First-principles data

Calculations on Bi3Mg4Sr2Sb (Amm2) with HSE06 yield a theoretical band gap of 0.5 eV.
With BEEF-vdW, we obtain for AlMo (Cm) (at the lattice parameters of VAl) a density of states within about 0.2 eV of the Fermi level of 0.686 states/eV per atom.
Calculations on Mg3ZnO4 (P3m1) (+0.75% biaxial strain in the (0001) plane) with rigid-ion Morse (force field) yield an energy relative to the unstrained cell of 0.830 meV/atom and a mean in-plane stress, positive in tension of 1.463 GPa.
Calculations on InAlPSb (Pmc21) with LDA yield a longitudinal speed of sound in a polycrystal of 4.774 km/s, a transverse speed of sound in a polycrystal of 2.614 km/s and an elastic Debye temperature of 291.9 K.
With CAM-B3LYP, we obtain for wurtzite cadmium oxide (P63mc) a theoretical band gap of 4.0 eV. Experimentally, CdO (Fm-3m) has an optical gap of 2.5 eV (direct).
With MS0, we obtain for SnFr2Cl4 (I4/mmm) a volume of 39 Å³ per atom.
Calculations on Ag2RhIrCa4N2 (I4/mmm) with PBEsol yield a formation energy of -0.6 eV per atom.
With r2SCAN+SOC, we obtain for wolframite-type indium vanadate (P2/c) (biaxially strained by +1.5% in the (100) plane, cell otherwise fixed) a theoretical band gap of 1.9 eV.
Calculations on ringwoodite (magnesium orthosilicate) with AM05 yield a volume of 10 Å³ per atom. In the lab, it shows a volume of 9.36 Å³/atom (diffraction).
With PBEsol, we obtain for Al2Cu2S3Te (C2) (biaxial ε∥ = +0.75%, (100) plane) an energy relative to the unstrained cell of 0.595 meV/atom and a mean in-plane stress, positive in tension of 0.633 GPa.
With r2SCAN, we obtain for ZnCoLa (P-6m2) (at the lattice parameters of LaIrZn) (remark: doubtful: the cells may be in different spin or electronic states, so their differences needn't come from the stated change) a density of states within about 0.2 eV of the Fermi level of 1.040 states/eV per atom and a mean Fermi velocity of 2.766 10⁵ m/s.
Calculations on cesium pentafluoroaluminate (Cs2AlF5) (P4/mmm) with HSE06 yield a formation energy of -3.4 eV per atom.
Calculations on Cd5SeTe4 (I-4m2) with Stillinger-Weber (force field) yield a bulk modulus of 45 GPa.
With PBEsol+DMFT, we obtain for PtMn (P4/mmm) (+0.75% biaxial strain in the (110) plane) a largest lasting moment of a d shell in the paramagnet of 3.950 μB and a largest instantaneous moment of a d shell of 4.052 μB.
Calculations on SnY6GeC2 (Fm-3m) with r2SCAN-L yield a volume of 23 Å³ per atom.
With r2SCAN, we obtain for Cu2Mo3 (I4/mmm) (remark: without LO-TO splitting) a highest zone-center phonon of 243 cm⁻¹.